First-principles data

Task: estimate the DFT (r2SCAN) result for a TiMoAl4(001) slab (C2/m) (18.1 Å slab).
Answer: DOS near EF (about ±0.2 eV) 0.433 states/eV per atom

Task: estimate the PBE+D3(BJ) result for a freestanding sheet of GeS2 (P4_2/nmc) (2-layer-thick film).
Answer: mean nearest-neighbour distance 2.250 Å, out-of-plane distance between the outermost atoms 8.302 Å and mean interlayer spacing ⟨d⟩ 5.449 Å

Q: What does DFT (PBEsol) give for ordered PbSe0.5S0.5 (P4/mmm)?
A: The mean atomic volume is 27 A^3/atom.

Q: What does PBEsol+D3(BJ) give for the point defect Li_S^{×} (site 1 of 2) in LiGaS2 (Pna2_1) (32-atom supercell, elemental reference states) (remark: doubtful: it includes the strain energy of another functional's geometry)?
A: The defect formation energy is 2.5 eV.

Q: What does DFT (PBEsol) give for the point defect v_Ni^{×} (10-fold site) in Th2Ni17 (P6_3/mmc) (simulation box of 38 atoms)?
A: The DOS near EF (about ±0.4 eV) is 1.400 states/eV per atom, the near-EF spin polarization is -31.82 %, the total spin magnetic moment of the cell is 9.364 Bohr magnetons and the maximum local spin moment is 0.403 Bohr magnetons.

Q: What does DFT (PBEsol) give for a RhNiAs(100) slab (P4/nmm) (3.6 Å slab)?
A: The surface energy γ is 1.6 J m⁻².

Task: estimate the SCAN result for a ZnTe(110) slab (6.4 Å slab).
Answer: electron affinity (EA) 3.7 eV
Measurements on ZnTe (cubic, F-43m) find an electron affinity of 3.5 eV.

Q: What does revTPSS give for Hf3CN2 (P2_1/m) (remark: doubtful: it includes the strain energy of another functional's geometry)?
A: The ΔHf is -1.7 eV atom⁻¹.

Q: What does DFT (PBE) give for a rutile TiO2(100) slab (7.0 Å slab)?
A: The VBM depth below vacuum is 7.8 eV.
Measurements on TiO2 (P42/mnm) find an ionisation energy of 8.2 eV ((110) face).

Q: What does PBE+D3(BJ) give for the point defect Cd_Cu in Ca2CuGe (Amm2) (dopant: Cd, 16.7%)?
A: The DOS near EF (about ±0.4 eV) is 0.603 states/eV per atom.

Task: estimate the DFT (PBEsol) result for a (001) slab of naquite (FeSi) (4.4 Å slab).
Answer: net magnetization 0.7 μB/atom

Task: estimate the DFT-LDA result for the (100) surface of Sr2MgWO6 (I4/m) (5.5 Å film).
Answer: surface energy γ 1.4 J m⁻²

Q: What does CHGNet 0.3.0+D3(BJ) (machine-learned potential) give for an ordered Ge0.5Sn0.5O2(010) slab (Cmmm) (6.6 Å slab)?
A: The surface energy γ is 1.1 J m⁻².

Task: estimate the revPBE+D3(BJ) result for an Al2NP(11-20) slab (P3m1) (5.2 Å slab).
Answer: VBM depth below vacuum 5.4 eV

Task: estimate the PBE+D3(BJ) result for the point defect Si_Ga in beta-GaSe (-0.8% biaxial strain in the (0001) plane, 1/16 doping).
Answer: lattice parameter along the a axis 3.737 Å, unit-cell edge length c 16.00 Å, doped-site bond distance d_avg, averaged over the 4 nearest neighbours 2.390 Å and ΔV_atom/V_atom -0.975 %

Task: estimate the PBEsol+D3 result for a zinc-blende ZnS(110) slab (7.6 Å slab) (remark: doubtful: it includes the strain energy of another functional's geometry).
Answer: surface energy γ 0.7 J m⁻²

Task: estimate the PET-OMAD-S (machine-learned potential) result for an Al2Cu(001) slab (C2/m) (13.5 Å slab).
Answer: surface energy γ 0.8 J m⁻²

Task: estimate the optB88-vdW result for the point defect v_Ni^{×} (site 4 of 4) in Pt3Ni5Si8 (Cm) (32-atom supercell, elemental reference states) (remark: doubtful: it includes the strain energy of another functional's geometry).
Answer: defect formation energy 1.3 eV

Q: What does vdW-DF2 give for a C54 TiGe2(010) slab (Fddd) (10.7 Å slab)?
A: The calculated Eg is 0.0 eV.
When bulk TiGe2 (Fddd) is measured, the band gap is 0 eV (metallic, no gap).

Task: estimate the PBE+D3(BJ) result for the (001) surface of In (I4/mmm) (10.8 Å film) (remark: doubtful: it includes the strain energy of another functional's geometry).
Answer: surface energy γ 0.7 J m⁻²
In experiments on In (I4/mmm), the mean surface energy is 0.63 J/m² (generally measured just below the melting point).

Q: What does DFT (PBEsol) give for ScHfFe4 (F-43m)?
A: The lattice parameter along the a axis is 6.857 Å.

Task: estimate the HSEsol result for an ordered HgSe0.5Te0.5(11-20) slab (P3m1) (8.8 Å slab).
Answer: calculated Eg 1.4 eV

Task: estimate the PET-OMat-S (machine-learned potential) result for an ordered Hf0.5Ti0.5Si(010) slab (Pmc2_1) (15.4 Å slab).
Answer: surface energy γ 2.2 J m⁻²

Task: estimate the optB88-vdW result for ordered W0.5Mo0.5Se1.5Te0.5 (Pmn2_1).
Answer: mh* (harmonic average over directions) 1.015 m_e